compound, space group, case, functional, remark, result, measured
L12 Pt3Pb, Pm-3m, -, EAM (force field), without LO-TO splitting, maximum zone-center phonon frequency (no LO-TO splitting) 132 1/cm, -
Zn2In, C2/m, -, r2SCAN meta-GGA, -, mean atomic volume 18.2 Å³/atom, -
Ni2Cu2Al, I4/mmm, -, r2SCAN meta-GGA, without LO-TO splitting, maximum zone-center phonon frequency (no LO-TO splitting) 338 1/cm, -
InLaTe2, R3m, -, vdW-DF2, -, mean atomic volume 42.8 Å³/atom, -
B4P2AsSb, Pmm2, -, r2SCAN meta-GGA, -, mean atomic volume 13.6 Å³/atom, -
SnInSb, P6_3mc, -2.4% uniaxial strain along [0001], HSE06 hybrid DFT, -, mean atomic volume 29.6 Å³/atom, -
PtLaSi3, I4mm, on the lattice of LaPtGe3, HSE06 hybrid DFT, -, calculated band gap E_g 0.00 eV, -
HfZrC, P3m1, -, r2SCAN meta-GGA, -, bulk resistivity at room temperature 25.3 μΩ-cm, -
LiTaN2, I-42d, -, PET-MAD-S 1.6 (machine-learned potential), -, frequency of the lowest Γ-point optical mode (negative values denote imaginary frequencies) 164.2 1/cm, -
AlCsSe2, C2/c, -, r2SCAN meta-GGA, -, calculated minimum direct band gap 3.426 eV, -
WMo2Ta3B6, C2, -, HISS, -, mean atomic volume 10.6 Å³/atom, -
Al7Ru, Pmmm, -, GGA-PBEsol, -, frequency of the lowest Γ-point optical mode (negative values denote imaginary frequencies) 106.2 1/cm, -
Mo3S2Se3Te, Cm, -, r2SCAN0, -, calculated band gap E_g 2.02 eV, -
Sr4GeTe5, I4/mmm, -, PET-OMat-S (machine-learned potential), -, C44 13.05 GPa; polycrystalline Poisson's ratio ν (Hill average) 0.249; polycrystalline longitudinal sound velocity 3.488 km s⁻¹; transverse acoustic velocity v_T in polycrystalline form 2.017 km s⁻¹; θ_D from the mean sound velocity 201.6 K, -
PdRh2Si2, P4/mbm, -, SevenNet-0 (machine-learned potential), -, frequency of the lowest Γ-point optical mode (negative values denote imaginary frequencies) 44.66 1/cm, -
Ga3AlN4, P-43m, +1.6% uniaxial strain along [001], r2SCAN meta-GGA, -, E(ε) − E(0) 1.595 meV per atom; tension-positive uniaxial stress 3.029 GPa, -
SnGeO4, Cmmm, -, GGA-PBEsol, -, mean atomic volume 10.8 Å³/atom, -
Mn2CuAgO4, P-6m2, -, r2SCAN meta-GGA, not the ground state; without LO-TO splitting, maximum zone-center phonon frequency (no LO-TO splitting) 649 1/cm, -
Hf3S3Se2Te, P3m1, -, DFT-LDA, -, density of states N(E) averaged over approximately E_F ± 0.2 eV 0.188 states/eV per atom, -
AlVNb6, Pm-3, -, r2SCAN meta-GGA, -, density 7.637 g cm⁻³; average nearest-neighbour interatomic distance 2.623 Å; cell length a 5.170 Å; mean bond length between the V site and its 12 nearest neighbours 2.879 Å, -
CdZn3Ba2O6, C2, -, AM05, -, mean atomic volume 14.0 Å³/atom, -
Cu2La2Ba2S4TeSe, Amm2, -, PET-MAD-S 1.6 (machine-learned potential), -, mean atomic volume 28.2 Å³/atom, -
Ca2Co2BSi, Immm, -1% biaxial strain in the (100) plane, HSE06 hybrid DFT, -, calculated band gap E_g 0.00 eV, -
4H hexagonal Ag, -, -, PET-OMAD-S (machine-learned potential), -, mean atomic volume 16.6 Å³/atom, volume = 18.04 Å³/atom (diffraction)